We ran GW (G0W0 from PBE) on GeSi₃ in P3m1, #156 (-0.8% biaxial strain parallel to (0001)) and found that its calculated E_g is 0.86 eV. When BN in Fmm2, #42 (P = 1 GPa) is calculated with GW (G0W0 from PBE), the calculated E_g is 4.76 eV. As measured, BN (phase not stated) at ambient pressure has a band gap of 6.4 eV (300 K, indirect). We ran GLLB-SC on RbO₃I in R3m, #160 and found that its calculated E_g is 4.45 eV. Measurements on it find a band gap of 4.0 eV (powder). We ran PBEsol on MgHgS2 in P-4m2 (+2% biaxial strain in the (001) plane) and found that its calculated E_g is 1.08 eV. We ran revPBE on hexagonal close-packed Ag (+2% [1-100] uniaxial strain) and found that its calculated E_g is 0.00 eV. As measured, unstrained Ag (Fm-3m) has a band gap of 0 eV (a metal, no gap). We ran GW (G0W0 from PBE) on YScGaN₃ in P3m1, #156 (-2.25% biaxial strain parallel to (0001)) and found that its calculated E_g is 1.40 eV. When cubic SrF₂ in Fm-3m, #225 is calculated with LDA, the calculated E_g is 6.89 eV. When AlSb (-1.5% [001] uniaxial strain) is calculated with GW (G0W0 from PBE), the calculated E_g is 1.55 eV. Measurements on unstrained AlSb (zincblende, F-43m) find a band gap of 1.6 eV (0 K). When LiI in Fm-3m, #225 (-1% [001] uniaxial strain) is calculated with PBE, the calculated E_g is 4.05 eV. Measurements on unstrained LiI (Fm-3m) find a band gap of 6.0 eV. We ran r2SCAN on InAlNSb in R3m, #160 (using the InGaNSb cell parameters) and found that its calculated E_g is 0.00 eV. We ran GW (G0W0 from PBE) on InP and found that its calculated E_g is 1.30 eV. In the lab, InP (F-43m) shows a band gap of 1.3 eV (300 K). We ran WC on D022 VAl₃ and found that its calculated E_g is 0.00 eV. We ran PBEsol on GaAl₂As₃ in I-4m2, #119 and found that its calculated E_g is 1.21 eV. When Ti₂CN in P4/mmm, #123 is calculated with TPSS, the calculated E_g is 0.00 eV. When MgZnO2 in P-6m2 is calculated with GW (G0W0 from PBE), the calculated E_g is 3.00 eV. As measured, Mg0.5Zn0.5O (alloy) has a band gap of 4.5 eV (film, metastable solid solution). When rock-salt PbTe in Fm-3m, #225 is calculated with HSE06, the calculated E_g is 1.16 eV. Experimentally, it has a band gap of 0.3 eV (298 K). We ran mBJ on half-Heusler ScNiSb in F-43m (-1.2% uniaxial strain along [001]) and found that its calculated E_g is 0.22 eV. Measurements on unstrained ScNiSb (F-43m) find a band gap of 0.38 eV (Arrhenius fit of resistivity). When half-Heusler TiNiSn is calculated with GW (G0W0 from PBE), the calculated E_g is 0.72 eV. We ran PBEsol on layered hexagonal ScN and found that its calculated E_g is 0.31 eV. Measurements on ScN (Fm-3m) find a band gap of 0.9 eV. When Al₃AsSb₂ in P3m1, #156 (+1.5% [0001] uniaxial strain) is calculated with GW (G0W0 from LDA), the calculated E_g is 0.74 eV. We ran GW (G0W0 from PBE) on antifluorite Na₂Se and found that its calculated E_g is 3.69 eV. We ran HSE06@PBE on Al₃P₂As in Imm2, #44 and found that its calculated E_g is 2.16 eV. When InBN₂ in P-4m2, #115 (-0.5% biaxial strain parallel to (110)) is calculated with GW (G0W0 from PBE), the calculated E_g is 1.62 eV. When NiSi₃P₄ in I-42m, #121 ((001) plane strained biaxially by -4.5%, remaining dimensions unchanged) is calculated with PBEsol (remark: doubtful: the gap is so narrow that the bands may be crossed or inverted), the calculated E_g is 0.12 eV.